First-principles data

With PBE, we obtain for AlB2-type B2Zr a mean atomic volume of 10.3 A^3/atom. In experiments on it, the volume is 10.18 Å³/atom (diffraction).
Calculations on trigonal S2SeZn3 (P3m1) (+2% (0001) biaxial strain) with HSE06@PBE yield a computed E_g^dir of 2.565 eV.
With B3PW91, we obtain for 2H-SSeW a computed E_g^dir of 2.726 eV. Experimentally, SSeW (alloy, P63/mmc) has an optical gap of 1.77 eV (1 layer, micro-photoluminescence peak).
Calculations on orthorhombic ordered GeSe0.75S0.25 (Cmc21) with r2SCAN (remark: doubtful: it includes the strain energy of another functional's geometry) yield a relative energy vs. Pm ordering of -0.786 meV/atom.
Calculations on monoclinic ordered Sn0.25Si0.75O2 (C2) with HSE06 yield a computed E_g^dir of 5.412 eV.
Calculations on TaSiCSn (Pmm2) (at 10 GPa) with r2SCAN yield an electronic density of states near the Fermi level (within about 0.2 eV) of 0.474 states/eV per atom and an average electron speed at the Fermi level of 4.343 10⁵ m/s.
Calculations on In4Ga3As3Sb4 (Cm) with r2SCAN yield a mean atomic volume of 29.5 A^3/atom.
With GFN1-xTB (tight binding), we obtain for hexagonal C7GeSi4 (P-6) (sheared by +0.75% between the [11-20] and [1-100] axes) a m_e* of 0.34 m_0.
Calculations on Mg3ZnO4 (P4/mmm) with r2SCAN yield a computed band gap E_g of 3.36 eV.
Calculations on tetragonal Ba2O6TiZr (P4/mmm) with HSEsol yield a computed E_g^dir of 3.256 eV.
Calculations on monoclinic ordered W0.4Mo0.6 (C2/m) (-0.75% strain applied along the [100] axis) with EAM (force field) yield a mean atomic volume of 15.8 A^3/atom.
Calculations on CrMoO6 (P21/m) (-2.25% biaxial strain in the (001) plane) with rev-vdW-DF2 yield a m_e* of 1.26 m_0.